Simulation summary

the (100) columbite-type SnO₂ surface (d_slab = 4.7 Å) was studied in r²SCAN, where its computed smallest direct gap equals 1.889 eV. Measurements on SnO2 (Pbcn) find a band gap of 3.79 eV (film, (100) face, optical transmittance).

the (010) SnGeO₄ surface in Cmmm (d_slab = 10.0 Å) was studied in GGA-PBE, where its computed smallest direct gap equals 0.842 eV.

Within PBEsol+D3, In₂TeSe in P3m1 (remark: doubtful: the gap is so narrow that the bands may be crossed or inverted) is found to have a computed smallest direct gap of 0.103 eV.

Within HSE, a two-dimensional crystal of NbAlN₂Br₂ in Pm (2 layers thick) is found to have a computed smallest direct gap of 2.906 eV.

WSSe in R3m was studied in HSEsol, where its computed smallest direct gap equals 2.276 eV. In the lab, WSSe (alloy, P63/mmc) shows an optical gap of 1.77 eV (1 layer, micro-photoluminescence peak).

Within PBE0@PBE, RbO₃Br in R3m (remark: doubtful: the step to a band edge, which was taken from another method's bands, may not hold here) is found to have a computed smallest direct gap of 6.297 eV.

Within LDA, the (010) surface of alpha-PbF2 in Pnma (7.7 Å film) is found to have a computed smallest direct gap of 4.271 eV. In experiments on bulk PbF2 (CaF2 type, Fm-3m), the band gap is 5.0 eV (approximate).

Within HSE06@PBE, the (010) Al₂AsP surface in Pmc2₁ (d_slab = 6.8 Å) is found to have a computed smallest direct gap of 2.349 eV.

the (010) Al₂B₃P₅ surface in Cm (d_slab = 3.4 Å) was studied in HSE06@PBE, where its computed smallest direct gap equals 2.437 eV.

A two-dimensional crystal of alpha-SnSe in Pnma (3 layers thick) was studied in HSE06@PBE, where its computed smallest direct gap equals 1.606 eV. In experiments on bulk SnSe (Pnma), the smallest direct gap is 1.3 eV (bulk).

GeSb₂Se₄ in R3m was studied in HSE (remark: doubtful: the step to a band edge, which was taken from another method's bands, may not hold here), where its computed smallest direct gap equals 0.350 eV.

The (010) surface of monoclinic ZrO2 in P21/c (10.4 Å film) was studied in HSE06@PBE, where its computed smallest direct gap equals 3.465 eV. When bulk ZrO2 (monoclinic, P21/c) is measured, the smallest direct gap is 5.3 eV (electron energy loss spectroscopy).

Within GLLB-SC, KO4I in I41/a is found to have a computed smallest direct gap of 5.268 eV.

Within HSE03, the (110) chalcopyrite ZnSiAs₂ surface in I4̄2d (d_slab = 4.0 Å) is found to have a computed smallest direct gap of 1.647 eV. As measured, bulk ZnSiAs2 (I-42d) has a smallest direct gap of 2.12 eV (300 K, reflectance spectra).

the (001) ZnMgO₂ surface in I4₁/amd (d_slab = 4.3 Å) was studied in PBE0@PBE, where its computed smallest direct gap equals 4.956 eV. Experimentally, ZnMgO2 (alloy, P63mc) has a band gap of 4.5 eV (film).

Within BLYP, the (110) Pb₆S₅Se surface in P2/m (d_slab = 7.4 Å) is found to have a computed smallest direct gap of 1.023 eV.

the (010) SiO₂ surface in Pna2₁ (d_slab = 14.3 Å) was studied in GGA-PBEsol, where its computed smallest direct gap equals 3.814 eV. In the lab, bulk SiO2 (P42/mnm) shows an optical gap of 8.75 eV (single crystal, 290 K, optical absorption threshold).

Within GLLB-SC, the (11-20) surface of MgCdTe2 in R3m (4.6 Å film) is found to have a computed smallest direct gap of 4.064 eV.

the (110) zinc-blende AlN surface (d_slab = 10.8 Å) was studied in GGA-PBE, where its computed smallest direct gap equals 2.790 eV. In the lab, AlN (F-43m) shows a smallest direct gap of 5.93 eV (film, spectroscopic ellipsometry).

The (11-20) surface of CaCd2As2 in P-3m1 (6.7 Å film) was studied in GLLB-SC, where its computed smallest direct gap equals 0.967 eV.

the (112̄0) Al₂Ga₂InAs₅ surface in R3m (d_slab = 8.1 Å) was studied in LDA, where its computed smallest direct gap equals 1.311 eV.

the (010) Zn₂Mg₂STe₃ surface in Cm (d_slab = 10.6 Å) was studied in GGA-PBEsol, where its computed smallest direct gap equals 2.030 eV.

Within HSE06@PBE, the (100) SiGeO₄ surface in P2₁ (d_slab = 4.3 Å) is found to have a computed smallest direct gap of 6.490 eV.

Within GGA-PBEsol, the (100) surface of GeSc2Se2Te2 in Imm2 (8.4 Å film) is found to have a computed smallest direct gap of 0.576 eV.